[MACE-MPA-0 (machine-learned potential)] AlN: atomic volume = 10.7 Å³/atom; vs expt.: volume 10.43 Å³/atom (diffraction)
[DFT-r2SCAN] ordered Rb0.5K1.5CrF6 (No. 115): maximum site-projected spin moment = 1.950 μ_B
[DFT-PBE] CsCl-type LiHg (Pm-3m), +0.75% uniaxial strain along [110]: atomic volume = 17.3 Å³/atom; vs expt.: unstrained LiHg (Pm-3m): volume 17.76 Å³/atom (diffraction)
[r²SCAN+D3(BJ)] ordered W0.5Mo0.5SSe (No. 6) (remark: doubtful: it includes the strain energy of another functional's geometry): E_form = -0.85 eV per atom
[DFT-r2SCAN] delafossite AgCrO2 (R-3m) (remark: without LO-TO splitting): highest optical phonon frequency at Γ = 638 1/cm
[WC] RbScRu2O6 (I-42m), on the lattice of KScRu2O6: average DOS within approximately ±0.2 eV of the Fermi level = 0.649 states/eV per atom
[MACE-MPA-0 (machine-learned potential)] ordered AlP0.75As0.25 (No. 8), -1.2% uniaxial strain along [010]: atomic volume = 21.2 Å³/atom
[DFT-PBE] InNaO (P4/mmm): atomic volume = 17.4 Å³/atom
[GW (G₀W₀@PBE)] ordered Hf0.5Zr0.25Ti0.25O2 (No. 25): calculated energy gap = 3.98 eV
[MACE-MPA-0 (machine-learned potential)] In2Ga3AlAs6 (No. 8), +0.5% biaxial strain in the (001) plane: total energy per atom referenced to zero strain = 0.374 meV/atom, average in-plane normal stress (+ tensile, − compressive) = 0.458 GPa
[PBE+D3(BJ)] PtS2 (P-3m1), -0.8% biaxial strain in the (0001) plane (remark: doubtful): perpendicular strain ε_⊥ along the (0001) normal = 1.469 %
[SevenNet-0 (machine-learned potential)] PtCo7Si4 (No. 25): lowest q = 0 optical phonon frequency ν_opt (minus sign if imaginary) = -97.68 1/cm
[TPSS] ordered W0.5Mo0.5N (No. 9), +1.5% biaxial strain in the (010) plane, other dimensions held: average DOS within approximately ±0.4 eV of the Fermi level = 0.354 states/eV per atom
[GW (G₀W₀@PBE)] SnO (No. 31): calculated energy gap = 2.15 eV; vs expt.: SnO (P4/nmm): band gap 0.7 eV (indirect, approximate)
[DFT-PBEsol] NbTi3Si2Ge2 (No. 47), +2.25% uniaxial strain along [010]: total energy per atom referenced to zero strain = 2.529 meV/atom, σ (uniaxial, tension positive) = 2.977 GPa
[WC] Pt2Si (No. 194), at 20 GPa: average DOS within approximately ±0.2 eV of the Fermi level = 0.459 states/eV per atom
[DFT-PBE] Ge3Hf3N8 (No. 174), -2% biaxial strain in the (0001) plane: calculated lowest direct band-gap energy E_dir = 1.454 eV
[DFT-PBEsol] ordered ZnS0.5Se0.25Te0.25 (No. 25): lowest q = 0 optical phonon frequency ν_opt (minus sign if imaginary) = 52.03 1/cm
[GW (G₀W₀@PBE)] berndtite (SnS2) (No. 164): calculated lowest direct band-gap energy E_dir = 2.499 eV; vs expt.: smallest direct gap 2.88 eV (optical measurement)
[PBE+D3(BJ)] CoNiO4 (R-3m): E_form = -0.78 eV per atom
[DFT-r2SCAN] Cs3FBr2 (No. 187): conduction-band effective mass = 0.43 m0
[revPBE] ordered Ta0.5Nb0.5N (No. 187): average DOS within approximately ±0.2 eV of the Fermi level = 0.191 states/eV per atom, mean magnitude of the group velocity on the Fermi surface = 4.363 10⁵ m/s
[MACE-MPA-0 (machine-learned potential)] tetragonal BaO2 (I4/mmm), -1.6% biaxial strain in the (100) plane: total energy per atom referenced to zero strain = 4.375 meV/atom, average in-plane normal stress (+ tensile, − compressive) = -2.578 GPa
[PBE+U] Sr2HfMnO6 (Fm-3m): magnetization M = 0.00 μ_B/atom
[DFT-PBEsol] Cu, +1.6% uniaxial strain along [110]: calculated energy gap = 0.00 eV; vs expt.: unstrained Cu (Fm-3m): band gap 0 eV (a metal, no gap)
[PBE+U] SrPd2As2 (No. 123): average DOS within approximately ±0.2 eV of the Fermi level = 0.406 states/eV per atom
[PBE+D3(BJ)] ZrPt2Se6 (P-3m1), +2% uniaxial strain along [1-100], other dimensions held: calculated energy gap = 0.00 eV
[WC] Si3Ge2Sn (No. 156), +0.5% biaxial strain in the (0001) plane: atomic volume = 23.3 Å³/atom
[PBE+U] In3Mn3V2O14 (No. 157): atomic volume = 14.2 Å³/atom
[SevenNet-0 (machine-learned potential)] Al3PAsSb (Cm): incompressibility = 70 GPa
[PW91] β-MoSi2 (No. 180): lowest q = 0 optical phonon frequency ν_opt (minus sign if imaginary) = 194.1 1/cm
[DFT (LDA)] VTiCN (No. 160), -0.5% uniaxial strain along [0001]: unit cell dimension a = 2.929 Å, lattice constant c = 14.32 Å, volumetric mass density = 5.844 g/cm^3, mean nearest-neighbour distance = 2.056 Å, d_min(C–first shell) = 2.035 Å, longest C bond length in the first coordination shell = 2.084 Å